compound & space group & system & theory & remark & calculated band gap [eV] & measured \\
\hline
orthorhombic Al2Ge3 & Fmmm & - & HSE12s & - & 0.00 & - \\
triclinic C6H2B2Cl2Se4 & P-1 & ε_biax = -3% in the (001) plane & r2SCAN+rVV10 & - & 3.05 & - \\
tetragonal Co3NiCu2 & P4mm & ε_biax = -0.5% in the (001) plane & LDA & - & 0.00 & - \\
Ba4HgPb2 & R-3m & - & M06-HF & - & 4.39 & - \\
Rh3Pt4 & Immm & -1.2% uniaxial strain along [001] & r²SCAN & - & 0.00 & - \\
triclinic Ti3Au3Zn3Al2Ga & P-1 & - & HSE & - & 0.00 & - \\
monoclinic Sr2NbN3 & C2/c & - & SCAN & - & 2.75 & - \\
orthorhombic Cs2TlBr3 & Immm & - & CAM-B3LYP & - & 7.45 & - \\
tetragonal Tm2PdPtSb2 & P-4m2 & - & HISS & doubtful & 0.38 & - \\
orthorhombic RhGe & Pnma & - & GGA-PBEsol & - & 0.00 & band gap = 0 eV (a metal, no gap) \\
tetragonal Pd20AgAu3 & I4/mmm & - & HSEsol & - & 0.00 & - \\
monoclinic TaPtS4 & P2/m & at 1 gigapascals & rVV10 & - & 0.00 & - \\
rhombohedral La2NiAlO6 & R-3 & ferromagnetic & r²SCAN & - & 0.00 & - \\
hexagonal UAgSn & P63/mmc & - & r²SCAN & - & 0.00 & - \\
monoclinic SiO2 & P21 & +1.5% [100]/[010] shear strain & GGA-PBEsol & - & 5.57 & unstrained SiO2 (quartz, P3121): band gap = 9.3 eV (single crystal, 298 K, indirect) \\
HfTa3C3Si & R3m & - & GGA-PBEsol & - & 0.00 & - \\
tetragonal Ti2Nb3Ru5 & P4/mmm & at 2.5 gigapascals & HSE & - & 0.00 & - \\
tetragonal Ni3Ga & I4/mmm & under uniaxial strain of +1.5% in the [110] direction, other dimensions fixed & GGA-PBEsol & - & 0.00 & unstrained Ni3Ga (Cu3Au type, Pm-3m): band gap = 0 eV (a metal, no gap) \\
fluorite-type AuIn2 & - & ε_biax = +1.5% in the (110) plane & HISS+SOC & - & 0.00 & unstrained AuIn2 (Fm-3m): band gap = 0 eV (a metal, no gap) \\
hexagonal Li4IrAuIn2 & P-6m2 & in the Mg4IrAuIn2 lattice & LDA & - & 0.00 & - \\
orthorhombic CsRbAgBi & Ama2 & - & vdW-DF3-opt2 & - & 0.64 & - \\
orthorhombic Sn5S3Te2 & Immm & - & LDA & - & 0.00 & - \\
Pt3Cu3Ga2 & Pmmm & - & HSE & - & 0.00 & - \\
monoclinic GaSbSe & Cm & at 1 gigapascals & HSE & - & 1.67 & - \\